{"formula": "KNaPb7", "sg": "P3m1", "xc": "PET-OMAD-S (machine-learned potential)", "remark": "doubtful: it relaxed to a cell whose proportions differ from the given one's by over 8%", "shear modulus (Hill average) [GPa]": 3.34, "Young's modulus (Hill average) [GPa]": 9.58, "highest zone-centre vibration of the computed cell [cm⁻¹]": 92.38, "energy of mixing from K2Pb7 and Na2Pb7 in the P-3m1 structure [meV/atom]": -0.443}
{"formula": "Ag2Cu3Cl4Br(11-20) surface", "sg": "R3m", "case": "slab thickness = 5.9 Å", "xc": "DFT-LDA", "remark": "doubtful: it includes the strain energy of another functional's geometry", "surface energy [J/m2]": 0.12}
{"formula": "Ga2PAs", "sg": "C2/m", "xc": "DFT (PBEsol)", "volume [Å³/atom]": 21.5}
{"formula": "Mg6CdZnO8", "sg": "P2/m", "case": "F substituting for O (site 3 of 4), 12.5% F", "xc": "r2SCAN meta-GGA", "lattice constant a [Å]": 5.286, "lattice constant b [Å]": 3.040, "lattice constant c [Å]": 10.54, "change in volume per atom [%]": 6.308}
{"formula": "rock-salt germanium telluride(100) surface", "case": "slab thickness = 18.0 Å", "xc": "PET-MAD-S 1.6 (machine-learned potential)", "surface energy [J/m2]": 0.06}
{"formula": "cuprous oxide(111) surface", "sg": "Pn-3m", "case": "slab thickness = 7.3 Å", "measured": "ionisation energy = 5.54 eV (cuprite, simple cubic, (111) face, 300 K, photoemission with 6 eV laser light)", "xc": "DFT (PBEsol)", "ionization energy [eV]": 4.89}
{"formula": "boron arsenide", "sg": "P63/mmc", "case": "isolated sheet, number of layers: 1", "xc": "rev-vdW-DF2", "electron affinity [eV]": 4.26}
{"formula": "Y2Sc3InN6", "sg": "C2/m", "case": "neutral vacant scandium site (site 1 of 2), 24-site supercell", "xc": "r2SCAN meta-GGA", "theoretical widest gap near the Fermi level [eV]": 0.970, "theoretical gap between filled and empty levels [eV]": 0.000}
{"formula": "2H-LiNbS2", "sg": "P63/mmc", "case": "(11-20) surface, 8.3 Å film", "xc": "HSE06 hybrid DFT", "ionization energy [eV]": 4.42}
{"formula": "Ga8Se5S3", "case": "neutral vacant sulfur site (site 1 of 3) in a sheet, 32-site supercell", "xc": "HSE06@PBE", "ionization energy [eV]": 5.90}
{"formula": "Hf2CO(10-10) surface", "sg": "R-3m", "case": "slab thickness = 5.6 Å", "xc": "DFT (PBEsol)", "mean distance to the nearest neighbour [Å]": 2.099, "distance between the film's outermost nuclei [Å]": 4.539, "shortest distance between two atoms [Å]": 2.060}
{"formula": "RbGaF4", "case": "film with its surfaces parallel to the (100) planes, ~7 Å thick, indexed on the ordered crystal's axes", "xc": "GLLB-SC", "theoretical smallest direct gap [eV]": 10.09}
{"formula": "2H-WSSe", "sg": "P63mc", "case": "sheet, 1 layer", "xc": "rev-vdW-DF2", "remark": "doubtful", "ionization energy [eV]": 5.17}
{"formula": "scandium oxide(0001) surface", "sg": "R-3c", "case": "slab thickness = 9.4 Å", "xc": "DFT (PBE)", "ionization energy [eV]": 8.16}
{"formula": "NiB", "sg": "Cmcm", "case": "(001) surface, 5.9 Å film", "xc": "DFT (PBEsol)", "work function [eV]": 5.27}
{"formula": "molybdenum tetraboride(110) surface", "sg": "Immm", "case": "slab thickness = 7.6 Å", "xc": "rev-vdW-DF2", "remark": "doubtful: it includes the strain energy of another functional's geometry", "surface energy [J/m2]": 2.32}